Calculated properties

At the HSEsol level, the (10-10) surface of In3P2As [P63mc] (10.9 Å film) shows an ionisation energy of 5.40 eV. At the PBEsol level, the (11-20) face of MgSc2MnO6 [R-3] (5.3 Å slab) shows an ionisation energy of 5.62 eV. At the vdW-DF3-opt1 level, a sheet of ZrS2 [R-3m] (3 layers) shows an ionisation energy of 6.49 eV. As measured, ZrS2 (P-3m1) has an ionisation energy of 6.9 eV (single crystal, (001) face, photoemission threshold). At the PBEsol level, the (010) surface of Ba2Se3 [Cmc21] (4.4 Å film) shows an ionisation energy of 4.75 eV. At the BLYP level, a (110) film of ZrTiO4 (about 7 Å thick ({100} on the underlying tetragonal axes)) shows an ionisation energy of 7.36 eV. According to rev-vdW-DF2, an isolated sheet of InGaS3 [Cmc2_1] (2-layer stack) has an ionisation energy of 6.86 eV. At the HSE06 level, the (010) face of Cd4ZnSeTe4 [Cm] (6.7 Å slab) shows an ionisation energy of 5.82 eV. At the mTASK level, the (010) face of InAl2P2Sb [Imm2] (12.4 Å slab) shows an ionisation energy of 4.48 eV. At the HSE06 level, the (100) face of Cs2CuBrCl6 [I4/mmm] (3.7 Å slab) shows an ionisation energy of 7.03 eV. According to MS-PBEl, the (100) face of Na2CdTiO4 [I-4] (12.7 Å slab) has an ionisation energy of 5.86 eV. At the HISS level, the (010) surface of Na5InO4 [Pmmn] (3.8 Å film) shows an ionisation energy of 4.72 eV. According to r²SCAN-L, a sheet of ZrP2O6F2 [P-3m1] (2 layers) has an ionisation energy of 7.94 eV. At the HISS level, the (010) face of TiTa2Se4 [C2/m] (8.5 Å slab) shows an ionisation energy of 4.71 eV. At the HSE12s+SOC level, the (11-20) face of CaAl2Si2-type BaMg2As2 (8.9 Å slab) shows an ionisation energy of 4.35 eV. At the r²SCAN level, the (100) face of BeZn4Se3Te2 [Imm2] (8.1 Å slab) shows an ionisation energy of 5.55 eV. According to EV93, the (010) face of ordered Hg0.5Zn0.5S [Pna2_1] (4.0 Å slab) has an ionisation energy of 5.64 eV. According to r²SCAN+D3(BJ), the (11-20) face of Rb2LiRhH6 [P-3m1] (5.9 Å slab) has an ionisation energy of 4.23 eV. According to N12-SX, the (110) face of Sr3PbTe4 [P4/mmm] (16.4 Å slab) has an ionisation energy of 4.69 eV. According to r²SCAN+SOC, the (010) face of CsRbTlSb [Imm2] (9.3 Å slab) has an ionisation energy of 1.98 eV. According to r²SCAN, a slab model of the (110) surface of Cs2Ga2As2O (~8 Å thick, indexed on the ordered crystal's axes, outermost Cs replaced by Tl) has an ionisation energy of 4.66 eV. According to r²SCAN, the (10-11) surface of GeSi5 [R32] (11.1 Å film, hydrogen-capped) has an ionisation energy of 4.80 eV. According to HSE06, the (010) face of Mg2Cd2S3Se [Cm] (6.2 Å slab) has an ionisation energy of 6.58 eV. At the PBEsol level, the (010) face of Ge2Si5C [Cm] (5.5 Å slab) (remark: doubtful: the cells may differ in a second way, such as a distortion that only some of them made, so their differences needn't come from the stated change) shows an ionisation energy of 4.97 eV. At the r²SCAN+D3(BJ)-ATM level, the (101) surface of MgIn2Po4 [I-42m] (5.7 Å film) shows an ionisation energy of 5.40 eV.